Crystal; Symmetry; Case; Theory; Remark; Result; experimental value
InScGe2O7; C2; on the lattice of YScGe2O7; HSE; -; calculated band gap 4.49 eV; -
VSb3S8; R-3m, #166; -; r2SCAN+D3(BJ); -; V/N 22.3 Å³ per atom; -
BaPbUCoO6; I-4m2, #119; -; PBEsol+U; doubtful: the run may have ended in a false, metastable or unconverged electronic or spin state; net magnetic moment μ 0.50 μ_B/atom; -
L10 NiFe; -; strained +3.38% in shear between [001] and [100]; GGA-PBEsol; -; net magnetic moment μ 1.57 μ_B/atom; unstrained Fe0.5Ni0.5 (alloy, Fm-3m): saturation moment per atom = 1.69 μB (experimental value quoted from Swartzendruber et al.)
Sr2HfSnO6; C2/m; -; MACE-MPA-0 (machine-learned potential); -; "shear modulus (VRH average) 80.99 GPa; Young's modulus (Voigt–Reuss–Hill average) 205.9 GPa; VRH Poisson's ratio 0.271; longitudinal sound velocity v_l (polycrystalline) 6.135 km s⁻¹; isotropic aggregate V_S 3.437 km s⁻¹; θ_D^el 475.2 K"; -
Ca3Au2Cd2Sb4; P-3m1, #164; -; MACE-MPA-0 (machine-learned potential); -; "stiffness matrix element C44 15.03 GPa; VRH Poisson's ratio 0.310; longitudinal sound velocity v_l (polycrystalline) 3.218 km s⁻¹; isotropic aggregate V_S 1.690 km s⁻¹; θ_D^el 186.6 K"; -
Ta2MoO8; Cmm2, #35; pressurized to 15 GPa; r²SCAN; -; calculated band gap 1.77 eV; -
Hf2PtSi2; Immm; -; PET-OMat-S (machine-learned potential); -; ΔE_f -0.95 eV per atom; -
GeSe2 (germanium diselenide); I-42d, #122; pressurized to 2 GPa; mBJ; -; CBM effective mass 0.60 m0; -
Ru2Co11NiZn2; I4/mmm; +2% biaxial strain in the (001) plane; GGA-PBEsol; -; "a-axis lattice constant 5.104 Å; unit-cell edge length c 13.67 Å; volumetric mass density 9.699 g/cc; average nearest-neighbor distance 2.477 Å; distance from zinc to the closest atom in its first coordination shell 2.490 Å; distance from Zn to its farthest first-shell neighbor 2.552 Å"; -
Ni5Cu; P-6m2, #187; -; SevenNet-0 (machine-learned potential); -; "shear modulus (VRH average) 68.80 GPa; Young's modulus (Voigt–Reuss–Hill average) 184.2 GPa; stiffness matrix element C11 297.4 GPa; stiffness matrix element C12 160.7 GPa; stiffness matrix element C13 118.5 GPa; stiffness matrix element C33 323.3 GPa"; -
In3AuAl3Ge2; P-62m, #189; -1.2% equibiaxial strain in (10-10); HSE; -; calculated band gap 0.00 eV; -
C2H9N4O4As; Cc, #9; -; rVV10; without LO-TO splitting; highest Γ-point phonon frequency 3418 1/cm; -
IrNiSi; P4/nmm, #129; -; r²SCAN; -; bulk modulus 260 GPa; -
ScAl2C6; P6/mmm, #191; in the ScAl2B6 lattice; r²SCAN; -; "average nearest-neighbor distance 1.786 Å; average nearest-neighbor distance at the 3-coordinate C site 1.755 Å"; -
Cs4RbKP2; P-62m; -; BEEF-vdW; doubtful: the gap is so narrow that the bands may be crossed or inverted; calculated smallest valence-to-conduction band gap at the same k-point 0.280 eV; -